Computed values

| Crystal | Symmetry | System | measured | Functional | Remark | Result |
|---|---|---|---|---|---|---|
| tetragonal Nd2ScNO3 | I4mm, no. 107 | - | - | PBEsol+U+SOC | - | CBM effective mass 0.41 m_0 |
| rhombohedral SnWS4 | R3m, no. 160 | - | - | mTASK | - | hole effective mass (harmonic mean over directions) 0.687 m_0 |
| cubic MgMn3Te4 | P-43m, no. 215 | - | - | HSE06 | not the ground state | calculated band gap 1.82 eV |
| hexagonal ZnTe (zinc telluride) | P6422, no. 181 | - | ZnTe (F-43m): hole mass = 0.6 m_e (300 K) | TASK | - | hole effective mass (harmonic mean over directions) 0.257 m_0 |
| AgCuS6 | C2/m | - | - | r²SCAN+rVV10 | - | lattice constant a 14.13 Å; cell length b 3.585 Å; cell parameter along the c axis 6.656 Å; density ρ 3.613 g/cc; mean nearest-neighbour (NN) spacing 2.118 Å; interaxial angle β in the conventional cell 97.19 deg |
| monoclinic MgSb2O6 (magnesium antimonate) | C2/m, no. 12 | - | - | r2SCAN | - | CBM effective mass 0.31 m_0 |
| triclinic C10H12P2O4 | P-1, no. 2 | - | - | r²SCAN+D4 | - | hole effective mass (harmonic mean over directions) 2.514 m_0 |
| CCl3F3Si | C2/m | +2.4% uniaxial strain along [100] | unstrained CCl3F3Si (C2/m): volume = 21.24 Å³/atom (diffraction) | HSE06+D3 | - | mean atomic volume 22.3 Å³/atom |
| monoclinic ordered In0.5Ga0.5S0.25Se0.75 | Pm, no. 6 | -3.6% biaxial strain in the (001) plane | - | r²SCAN+D3(BJ) | - | calculated band gap 1.77 eV |
| monoclinic C8H6Se2 | P21/c, no. 14 | at 4 GPa | - | rVV10 | doubtful: two programs disagree under rVV10 | CBM effective mass 1.52 m_0 |
| tetragonal AuSnBi | I4mm, no. 107 | on the lattice of AgSnBi | - | HSE06 | - | calculated band gap 0.00 eV |
| tetragonal MgAu5P | P4/mmm, no. 123 | - | - | WC | doubtful: it includes the strain energy of another functional's geometry | formation energy -0.12 eV/atom |
| trigonal Pb3Mg3S2Se4 | P-3m1, no. 164 | - | - | SevenNet-l3i5 (machine-learned potential) | - | C44 33.53 GPa; Voigt-Reuss-Hill Poisson ratio ν_VRH 0.293; polycrystalline P-wave velocity 3.893 km s⁻¹; isotropic aggregate VS 2.107 km s⁻¹; Debye temperature from elastic wave velocities 241.2 K |
| monoclinic Ag4PbGeSe2Te4 | Cm, no. 8 | - | - | r2SCAN | - | formation energy -0.14 eV/atom |
| cubic V6PdGa | Pm-3, no. 200 | - | - | r2SCAN | - | density ρ 7.355 g/cc; mean nearest-neighbour (NN) spacing 2.450 Å; lattice constant a 4.774 Å; average V-site bond length (14 nearest neighbors) 2.774 Å |
| cubic DyAgCu4 | F-43m, no. 216 | - | - | PBEsol | - | formation energy -0.22 eV/atom |